Simulation summary

LDA run on CsLaZnTe3 (Cmcm) (remark: doubtful: it includes the strain energy of another functional's geometry) finished: formation energy per atom = -1.1 eV/atom
GGA-PBEsol run on calcite-type magnesium carbonate, +1.5% isotropic strain within the (0001) plane finished: lowest zone-center optical phonon frequency (negative if imaginary) = 211.0 1/cm, directionally averaged lattice thermal conductivity κ_L at 300 K = 14.27 W/m-K, lattice thermal conductivity perpendicular to the c axis at 300 K = 14.62 W/m-K, phonon thermal conductivity along the c-axis at 300 K = 13.57 W/m-K, orientation-averaged phonon thermal conductivity at 300 K for isotopically pure material = 14.64 W/m-K [measured: MgCO3 (R-3c): thermal conductivity 7.95 W/(m K) (polycrystal, 99% dense, 308 K, measured on a machined disk); unstrained MgCO3 (R-3c): thermal conductivity 7.32 W/(m K) (polycrystal, 99% dense, 308 K, steady state); unstrained MgCO3 (magnesite, R-3c): thermal conductivity 5.83 W/(m K)]